DFT results

[MACE-MPA-0 (machine-learned potential)] GaAl3N4 (R-3m), -0.75% biaxial strain in the (11-20) plane: ΔE vs. the undeformed cell = 1.747 meV atom⁻¹, average in-plane stress (σ_xx + σ_yy)/2 (tensile > 0) = -4.356 GPa
[PBE] MnAu2Al (Fm-3m): formation energy from the elements = -0.26 eV per atom
[LDA] La2ScAlO6 (P4/mmm, no. 123), at 1.5 gigapascals: change in cell volume = -0.732 %
[PBEsol+D3(BJ)] RbTlO (P4/nmm) (remark: doubtful): electron effective mass = 0.66 mₑ
[HSE06] CoF2 (P42/mnm): calculated direct gap E_g,dir = 5.017 eV, largest local magnetic moment (spin contribution) = 2.630 Bohr magnetons; vs expt.: ordered moment = 2.57 μB (rutile, powder, for Co, neutron diffraction)
[PBEsol] tungsten(IV) telluride, sheet, +1.5% uniaxial strain along the shortest lattice vector: E_vac − E_VBM = 4.78 eV
[PBE] lanthanum monobismuthide (Fm-3m, no. 225), at the lattice parameters of LaSb (remark: without LO-TO splitting): highest optical phonon frequency at Γ = 117 1/cm
[PBEsol] La2CuP2Se (P-6m2): DOS near E_F (about ±0.2 eV) = 0.825 states/eV per atom
[RPBE] In7AlP6As2 (Pm): calculated band gap = 0.90 eV
[r2SCAN] Y2Re4SiGeC2 (Amm2, no. 38), biaxially strained by -1.2% in the (001) plane: largest C–ligand distance in the first coordination shell = 1.944 angstrom, perpendicular strain ε_⊥ along the (001) normal = 1.081 %
[PBE] WC-type NbN (P-6m2): formation energy from the elements = -1.14 eV per atom; vs expt.: NbN (phase not stated): formation enthalpy = -237.42 kJ/mol, or -1.2304 eV/atom (298 K)
[CHGNet 0.3.0 (machine-learned potential)] SrCaC2O6 (Pmc2_1, no. 26), biaxially strained by +1.5% in the (001) plane: mean atomic volume = 13.0 A^3/atom; vs expt.: unstrained SrCaC2O6 (Pmc21): volume = 12.24 Å³/atom (diffraction)
[GW (G₀W₀@LDA)] tetragonal barium metatitanate, biaxially strained by +3% in the (100) plane: calculated direct gap E_g,dir = 3.979 eV; vs expt.: unstrained BaTiO3 (tetragonal, P4mm): smallest direct gap = 3.05 eV (single crystal, 298 K, from k^2 extrapolation, optical absorption edge)
[PET-OMat-S (machine-learned potential)] SrCaMn2Bi4 (P4mm, no. 99), -2.4% uniaxial strain parallel to [100] (remark: not the ground state): mean atomic volume = 28.8 A^3/atom
[PBE+D3(BJ)] 2H-tungsten(IV) selenide, biaxially strained by +2.4% in the (0001) plane (remark: without LO-TO splitting): highest optical phonon frequency at Γ = 299 1/cm; vs expt.: unstrained WSe2 (P63/mmc): highest zone-centre phonon = 310 cm⁻¹ (resonant Raman scattering)
[WC] Ru3Ni (P-6m2, no. 187), biaxially strained by +3% in the (0001) plane, cell otherwise fixed: DOS near E_F (about ±0.2 eV) = 1.047 states/eV per atom, average electron speed at the Fermi level = 3.890 10⁵ m/s, ΔE vs. the undeformed cell = 49.00 meV atom⁻¹, average in-plane stress (σ_xx + σ_yy)/2 (tensile > 0) = 18.80 GPa
[PBE] Sr2Hg4CdTl (R-3m, no. 166): minimum optical phonon frequency ω_min at the Γ point (imaginary modes negative) = 23.22 1/cm
[GW (G₀W₀@PBEsol)] GaAl5N6 (P31m, no. 157): calculated band gap = 5.14 eV
[PBE] titanium(IV) oxide (P3_221, no. 154): ε(0) = 8.5; vs expt.: TiO2 (phase not stated): static permittivity = 90 (ceramic, typical value, at 60 Hz)
[rev-vdW-DF2] Nb2SSe2Te (P3m1, no. 156): mean atomic volume = 22.5 A^3/atom
[SevenNet-l3i5 (machine-learned potential)] Cd5S4Se (C2/m): shear modulus (VRH average) = 28.38 GPa, Hill-averaged Young's modulus = 74.72 GPa, Poisson's ratio (Voigt–Reuss–Hill average) = 0.317, aggregate compressional wave velocity V_P = 4.216 km/s, aggregate shear-wave velocity V_S = 2.184 km/s, Θ_D (elastic) = 261.9 K
[RPBE] monoclinic lanthanum orthoborate (remark: doubtful: it includes the strain energy of another functional's geometry): formation energy from the elements = -2.98 eV per atom
[rev-vdW-DF2] W3SnSe6Te2 (P-6m2): ρ_calc = 8.428 g/cm³, ⟨d_NN⟩ = 2.645 angstrom, lattice parameter a = 3.437 angstrom, avg. NN distance at the Sn site (6 neighbors) = 2.770 angstrom
[PET-OMat-S (machine-learned potential)] CeLaCo2Si2 (P4mm, no. 99): bulk modulus K = 77 GPa
[TPSS] barium silicide (P6/mmm, no. 191): DOS near E_F (about ±0.2 eV) = 0.579 states/eV per atom, average electron speed at the Fermi level = 5.679 10⁵ m/s
[PBE] CaCO3 (Pnma), +2% uniaxial strain along [001], other dimensions held: ΔE vs. the undeformed cell = 0.936 meV atom⁻¹, uniaxial stress (tension positive) = 1.615 GPa
[rSCAN] rutile germanium(IV) oxide (remark: doubtful: it includes the strain energy of another functional's geometry): relative energy vs. the C2/c polymorph = -143.6 meV atom⁻¹
[MACE-MPA-0 (machine-learned potential)] ilmenite TiFeO3 (R-3, no. 148), biaxially strained by +2.4% in the (0001) plane, cell otherwise fixed: ΔE vs. the undeformed cell = 16.37 meV atom⁻¹, average in-plane stress (σ_xx + σ_yy)/2 (tensile > 0) = 9.558 GPa
[PBE+D3(BJ)] W3MoS2Te6 (Pm, no. 6), biaxially strained by -1% in the (001) plane: lattice parameter a = 6.185 angstrom, unit-cell edge length b = 3.331 angstrom, lattice parameter c = 13.32 angstrom, ρ_calc = 8.944 g/cm³, ⟨d_NN⟩ = 2.582 angstrom, d_min(Mo–first shell) = 2.414 angstrom
[GFN1-xTB (tight binding)] CoNiSi4 (R-3m, no. 166), +1.5% uniaxial strain parallel to [0001]: ΔE vs. the undeformed cell = 1.103 meV atom⁻¹, uniaxial stress (tension positive) = 1.603 GPa
[revPBE] elemental ruthenium (Im-3m, no. 229): mean atomic volume = 14.4 A^3/atom; vs expt.: Ru (P63/mmc): volume = 13.55 Å³/atom (diffraction)
[WC] cubic perovskite lead metagermanate (remark: doubtful): DOS near E_F (about ±0.2 eV) = 0.025 states/eV per atom